{"compound": "NaLiZrMoO₆", "space_group": "R3, no. 146", "method": "DFT-PBE", "static ε_r": 44.6}
{"compound": "Ni₂SiO₄ spinel", "method": "DFT-PBE", "largest local spin magnetic moment μ_spin [μ_B]": 1.576, "experiment": "Ni2SiO4 (Pnma): ordered moment = 2.08 μB (for Ni, the larger of two sites' moments, at 2 K, by neutron diffraction, on a powder)"}
{"compound": "InGa₂P₃", "space_group": "P3m1, no. 156", "system": "(11-20) slab, 5.9 Å thick film", "method": "DFT-PBEsol", "electron affinity [eV]": 4.91}
{"compound": "perovskite NaMgF₃", "space_group": "Pnma, no. 62", "method": "DFT-r2SCAN", "lattice constant a [Å]": 5.483, "lattice parameter b [Å]": 7.622, "c-axis length [Å]": 5.319, "experiment": "a = 5.481, b = 7.635, c = 5.331 Å (75 K, diffraction, on the paper's own axes)"}
{"compound": "Ti₂SiGe", "space_group": "C2/m, no. 12", "method": "DFT-PBEsol", "lowest zone-centre optic mode frequency (negative when imaginary) [cm⁻¹]": 80.56}
{"compound": "Cd₂Sn₃O₈", "space_group": "C2/m, no. 12", "method": "DFT-PBE", "electron band mass [mₑ]": 0.21}
{"compound": "Sc₂BiSbSe₄Te₂", "space_group": "Cm, no. 8", "system": "two-dimensional crystal, 1-layer", "method": "DFT (LDA)", "hole eff. mass (directional harmonic avg.) [mₑ]": 0.394}
{"compound": "CsCl-type RuSi", "space_group": "Pm-3m, no. 221", "system": "(110) slab, 8.2 Å thick film", "method": "DFT-PBEsol", "nearest-neighbor distance averaged over all atoms [Å]": 2.475, "distance between the top and bottom atomic planes of the slab [Å]": 6.221, "shortest nearest-neighbor distance [Å]": 2.429}
{"compound": "BaNbSbO₆", "space_group": "P312, no. 149", "method": "DFT-PBEsol", "remark": "doubtful: the cell and its end members may not have kept one structure", "enthalpy of mixing ΔH_mix from the P-31m end members BaSb₂O₆ and BaNb₂O₆ [meV atom⁻¹]": 47.07}
{"compound": "Sn₃PbGe₄Si₄", "space_group": "Cm, no. 8", "method": "DFT-r2SCAN", "enthalpy of mixing ΔH_mix from the Cm end members SnGeSi and PbGeSi [meV atom⁻¹]": 6.345}
{"compound": "B1 ScAs", "method": "DFT-PBEsol", "lattice constant a [Å]": 5.414, "experiment": "a = 5.464 Å (diffraction)"}
{"compound": "NbSiC₂", "space_group": "P6₃mc, no. 186", "system": "neutral C vacancy (VC) (next to 3 Nb and 1 Si), periodic cell with 32 atoms", "method": "DFT-PBE", "mean radial displacement of the defect's first coordination shell (positive outward) [Å]": -0.117, "maximum host-atom displacement [Å]": 0.175}
{"compound": "CdI2-type HfS₂", "system": "two-dimensional crystal, 1-layer", "method": "PBE+D3(BJ)", "ionization energy [eV]": 6.33}
{"compound": "double perovskite Ba₂MgWO₆", "method": "DFT-PBE", "bulk elastic modulus [GPa]": 122, "experiment": "bulk modulus = 137 GPa (powder, high-pressure equation of state)"}
{"compound": "Al3V3C4O4", "space_group": "Pm", "system": "neutral O vacancy (next to 3 V), 28-atom cell, from the pure elements", "method": "optB88-vdW", "remark": "doubtful: it includes the strain energy of another functional's geometry", "defect formation energy [eV]": 5.17}
{"compound": "MgSiAs₂", "space_group": "Pna2₁, no. 33", "system": "(010) slab, 12.6 Å thick film", "method": "DFT-PBE", "theoretical energy gap [eV]": 1.35, "experiment": "bulk MgSiAs2 (I-42d): band gap = 1.83 eV"}
{"compound": "GeSi2N4", "space_group": "Pm", "method": "HSE06@PBE", "theoretical largest E_g near the Fermi energy [eV]": 5.011, "theoretical energy gap between occupied and unoccupied states [eV]": 5.011}
{"compound": "NaLiTaNbO₆", "space_group": "R3, no. 146", "method": "revPBE", "hole eff. mass (directional harmonic avg.) [mₑ]": 3.211}
{"compound": "ceria (CeO2)", "space_group": "Fm-3m", "system": "Zr substituting for Ce, 1 in 8", "method": "DFT-PBE", "lattice constant a [Å]": 5.421, "average distance from the impurity site to the 8 nearest atoms [Å]": 2.271, "relative change in volume per atom [%]": -2.294}
{"compound": "NbAs₂", "space_group": "C2/m, no. 12", "method": "SevenNet-l3i5 (machine-learned potential)", "E_form [eV atom⁻¹]": -0.54}
{"compound": "Pd2Pt2Al3Ge", "space_group": "P1", "method": "PW91", "remark": "doubtful: it includes the strain energy of another functional's geometry", "enthalpy of mixing ΔH_mix from the R3 end members Pd₄Al₃Ge and Pt₄Al₃Ge [meV atom⁻¹]": -14.48}
{"compound": "CuInS2", "space_group": "P3m1", "system": "(11-20) surface, 7.9 Å film", "method": "DFT-PBE", "nearest-neighbor distance averaged over all atoms [Å]": 2.338, "distance between the top and bottom atomic planes of the slab [Å]": 6.442, "shortest nearest-neighbor distance [Å]": 2.246}
{"compound": "beta-CuAlO₂", "system": "(100) slab, 7.8 Å thick film", "method": "DFT-PBEsol", "nearest-neighbor distance averaged over all atoms [Å]": 1.765, "distance between the top and bottom atomic planes of the slab [Å]": 6.572, "shortest nearest-neighbor distance [Å]": 1.692}
{"compound": "HfPtGe₂", "space_group": "Pmn2₁, no. 31", "method": "DFT (LDA)", "density of electronic states g(E) within roughly 0.2 eV on either side of the Fermi level [states/eV per atom]": 0.367}
{"compound": "orthorhombic SiP", "space_group": "Cmc2₁, no. 36", "system": "two-dimensional crystal, 1-layer", "method": "rev-vdW-DF2", "theoretical energy gap [eV]": 1.91, "experiment": "bulk SiP (Cmc21): band gap = 1.71 eV"}
{"compound": "CoNiSi₄", "space_group": "P4/mmm, no. 123", "system": "Co-site Mn (MnCo), 1/4 substitution", "method": "PET-OMat-S (machine-learned potential)", "ΔE_sub [eV]": 1.05}
{"compound": "orthorhombic ZnSb", "system": "(010) slab, 11.7 Å thick film", "method": "DFT (LDA)", "surface energy per unit area [J/m^2]": 0.51}
{"compound": "InGaAl₂O₆", "space_group": "R3, no. 146", "system": "Ga-site Sn (SnGa), 1/4 substitution", "method": "DFT-r2SCAN", "theoretical largest E_g near the Fermi energy [eV]": 3.034, "theoretical energy gap between occupied and unoccupied states [eV]": 0.000}
{"compound": "VWS₂Se₂", "system": "W-site Fe (Fe_W) in a sheet, 25% Fe substitution", "method": "DFT-r2SCAN", "remark": "doubtful", "density of electronic states g(E) within roughly 0.4 eV on either side of the Fermi level [states/eV per atom]": 0.287}
{"compound": "Ga₇P₄As₃", "space_group": "R3, no. 146", "system": "neutral native P interstitial (Pᵢ), 42-atom simulation cell, with respect to the elemental phases", "method": "r2SCAN+D4", "defect formation energy [eV]": 3.77}
{"compound": "A7 Sb", "system": "neutral monovacancy (VSb), periodic cell with 32 atoms", "method": "DFT-PBEsol", "mean radial displacement of the defect's first coordination shell (positive outward) [Å]": -0.197, "maximum host-atom displacement [Å]": 0.203}
{"compound": "α-TiNI", "space_group": "Pmmn, no. 59", "system": "two-dimensional crystal, 2-layer-thick film", "method": "DFT (LDA)", "cleavage energy E_cl [J/m^2]": 0.15}